Formula	Space group	System	Theory	Atomic volume [Å3/atom]	measured
ordered Cd₀.₅Zn₀.₅Se₀.₂₅Te₀.₇₅	Pmm2	-	DFT (PBEsol)	29.4	-
delafossite LaCuO₂	R3̄m	-3% biaxial strain in the (11-20) plane	DFT (r2SCAN)	17.5	unstrained LaCuO2 (R-3m): volume = 18.10 Å³/atom (diffraction)
ordered InP₀.₄As₀.₆	I4̄m2	+1.6% biaxial strain in the (110) plane	hybrid DFT (HSE06)	27.7	-
ordered CuIn₀.₅Al₀.₅S₁.₅Te₀.₂₅Se₀.₂₅	P1	at 1.5 GPa	hybrid DFT (HSE06)	21.0	-
Sc₂CrCo₃	R3̄m	-	DFT (r2SCAN)	13.4	-
SrTlB₂O₆	R3̄	-	r2SCAN-L	13.2	-
FeAl₅Cd	Ama2	-	DFT (r2SCAN)	15.6	-
ordered Hf₀.₅Zr₁.₅MoSi₂	Amm2	-	PET-OMAD-S (machine-learned potential)	16.6	-
C₆H₁₄Se₅	C2	at 3 GPa	r2SCAN+D3(BJ)	10.7	-
Mg3Nb2O8	C2/m	-1% uniaxial strain along [100]	DFT (r2SCAN)	11.7	-
BeCu₂ZrS₄	I4̄2m	-	B3LYP	19.4	-
NbW8	I4/mmm	-3% biaxial strain in the (001) plane	MACE-MPA-0 (machine-learned potential)	15.7	-
ordered Sn₀.₂₅Ge₀.₇₅	P4̄m2	-	DFT (r2SCAN)	25.8	-
PbSe	Pm3̄m	at 2 GPa	DFT (PBEsol)	24.6	PbSe (Fm-3m) at ambient pressure: volume = 28.45 Å³/atom (120 K, diffraction)
TlSnSbBr6	P312	-	hybrid DFT (HSE06)	39.4	-
BaCoS2O8	R-3	-	MACE-MPA-0 (machine-learned potential)	13.4	-